Simulation summary

compound; space group; case; method; remark; result; experiment
rhombohedral Ge₂STe; R3m; -; rev-vdW-DF2; -; "hole eff. mass (directional harmonic avg.) 0.220 m₀; Hill-averaged shear modulus G_H 24.54 GPa; Hill-averaged Young's modulus 61.07 GPa; elastic stiffness coefficient c11 99.00 GPa; elastic stiffness coefficient c12 27.97 GPa"; -
hexagonal silver monochloride (AgCl); P6₃mc; -; DFT (LDA); -; E − E_rocksalt 40.90 meV per atom; -
trigonal AlB₂N₂P; P3m1; -1.5% biaxial strain parallel to (0001); DFT (LDA); -; "strain-induced change in total energy 6.373 meV per atom; mean in-plane stress σ_∥ (positive = tensile) -6.984 GPa"; -
rutile GeO2; P42/mnm; +3% biaxial strain in the (001) plane; PBEsol on HSE06 bands + spin-orbit coupling; -; "directionally averaged electron mobility at 300 K 285.4 cm²/(V s); average in-plane electron mobility at 300 K (strain plane) 255.4 cm²/(V s); electron mobility μ_e normal to the strain plane at 300 K 345.6 cm²/(V s)"; -
body-centered cubic columbium; -; -0.75% biaxial strain parallel to (001); EAM (force field); -; V/N 18.0 Å^3/atom; unstrained Nb (Im-3m): volume 18.56 Å³/atom (diffraction)
tetragonal TiZrC₂; P4/mmm; periodic 1/1 multilayer; WC; -; ΔH_f -0.85 eV/atom; -
tetragonal AlBN₂; P4̄m2; -; DFT-PBEsol; doubtful; hole eff. mass (directional harmonic avg.) 0.704 m₀; -
LiN3; R-3m; -; rVV10; doubtful: it includes the strain energy of another functional's geometry; ΔH_f -0.18 eV/atom; LiN3 (C2/m): formation enthalpy 10.8 kJ/mol (298 K)
tetragonal AlB₂P₂As; I4̄m2; -; PET-OMAD-S (machine-learned potential); -; ΔH_f -0.18 eV/atom; -
ScAuGe; P63mc; -; DFT-PBEsol; -; "isotropically averaged Drude plasma energy 1.512 eV; ab-plane unscreened plasma frequency 1.667 eV; c-axis unscreened plasma energy 1.143 eV; ρ × λ (directional average) 71.50 10⁻¹⁶ Ω m²; basal-plane ρλ 71.43 10⁻¹⁶ Ω m²; c-axis resistivity–mean free path product 71.65 10⁻¹⁶ Ω m²"; -
α-elemental gallium; -; under an applied pressure of 10 GPa; DFT (r2SCAN); -; lowest ω_opt(Γ) (< 0 if imaginary) 84.66 1/cm; -
c-boron monophosphide; -; under an applied pressure of 10 GPa; DFT (r2SCAN); -; hole eff. mass (directional harmonic avg.) 0.259 m₀; -
TiAl3; Fmmm; -; DFT (r2SCAN); -; computed energy band gap 0.00 eV; TiAl3 (phase not stated): band gap 0 eV (metallic, no gap)
trigonal ZnHgS₂; P3m1; -; Stillinger-Weber (force field); -; K_0 87 GPa; -
delafossite CuGaO2; R-3m; +2% biaxial strain in the (0001) plane, other dimensions held; DFT (LDA); -; strain-induced change in total energy 6.538 meV per atom; -
tetragonal Al₂InP₂As; I4̄m2; +3% biaxial strain parallel to (001); DFT-PBEsol; -; computed energy band gap 1.29 eV; -